orthorhombic BaZn3O4 (space group Pmc21) / r2SCAN meta-GGA / volume: 14 Å³/atom
orthorhombic Fe2O(AsF6)4 (space group Pmc21) / r2SCAN+U+rVV10 / volume: 14 Å³/atom
monoclinic PtAlCrSe4 (space group P2/m) / r2SCAN+rVV10 / volume: 22 Å³/atom
tetragonal SrMoO4 / r2SCAN meta-GGA / volume: 15 Å³/atom; vs measured: volume = 14.59 Å³/atom (diffraction)
tetragonal HfRh4In3 (space group I4/mmm) / r2SCAN meta-GGA / volume: 17 Å³/atom
orthorhombic SrAgAuGe (space group Pmm2) / r2SCAN meta-GGA / volume: 23 Å³/atom
rhombohedral NiAl3Ge3 (space group R3m) / r2SCAN meta-GGA / volume: 19 Å³/atom
monoclinic ZnAlN (space group Cc) / r2SCAN meta-GGA / volume: 12 Å³/atom
Zn3CoO4 (space group P3m1) / HSE06 hybrid DFT / volume: 12 Å³/atom
rhombohedral La2Th3 (space group R-3m) / r2SCAN+rVV10 / volume: 33 Å³/atom
monoclinic HfFe3Ag2As4 (space group P21/m) / r2SCAN+rVV10 / volume: 17 Å³/atom
orthorhombic GaHf3N5 (space group Imm2) / r2SCAN meta-GGA / volume: 13 Å³/atom
Mg2Sc2Te5 (space group P-3m1) / r2SCAN+rVV10 / volume: 33 Å³/atom
Cu2WO6 (space group P42/mnm) / r2SCAN+U / volume: 10 Å³/atom
rhombohedral Zn7FeGaO10 (space group R3m) / r2SCAN+U / volume: 11 Å³/atom
trigonal Ca4NiO5 (space group P-3m1) / r2SCAN+U / volume: 13 Å³/atom
MgHfZn2 (space group Cmcm) / r2SCAN meta-GGA / volume: 18 Å³/atom
monoclinic ScSb3Te6 (space group P21/m) / r2SCAN+rVV10 / volume: 32 Å³/atom
orthorhombic Y2VTe5 (space group Pbcm) / r2SCAN+rVV10 / volume: 29 Å³/atom
triclinic Zr2MoO6 (space group P-1) / r2SCAN+U / volume: 11 Å³/atom
monoclinic Zn5CN2 (space group P21) / r2SCAN+rVV10 / volume: 14 Å³/atom
cubic SrMo2O6 (space group Fm-3m) / r2SCAN meta-GGA / volume: 13 Å³/atom
tetragonal YCo2 (space group I41/amd) / r2SCAN meta-GGA / volume: 17 Å³/atom; vs measured: YCo2 (Fd-3m): volume = 15.65 Å³/atom (diffraction)
cubic CaAgSe2 (space group Fd-3m) / r2SCAN meta-GGA / volume: 24 Å³/atom
hexagonal Ca3TeSe2 (space group P63/mmc) / r2SCAN meta-GGA / volume: 28 Å³/atom
orthorhombic Ni2MnSe3 (space group Pmmn) / r2SCAN+rVV10 / volume: 20 Å³/atom
triclinic MnZrGeN3 (space group P1) / r2SCAN meta-GGA / volume: 12 Å³/atom
ZnAl2TaS6 (space group P1) / r2SCAN+rVV10 / volume: 18 Å³/atom
monoclinic Lu2MgWO4N2 (space group P21) / r2SCANh / volume: 11 Å³/atom
Mg6ZnFe17O31N (space group P1) / r2SCAN meta-GGA / volume: 11 Å³/atom
orthorhombic BaGe2NbN5 (space group P212121) / r2SCAN meta-GGA / volume: 16 Å³/atom
tetragonal MnSnO4 (space group I41md) / r2SCAN meta-GGA / volume: 11 Å³/atom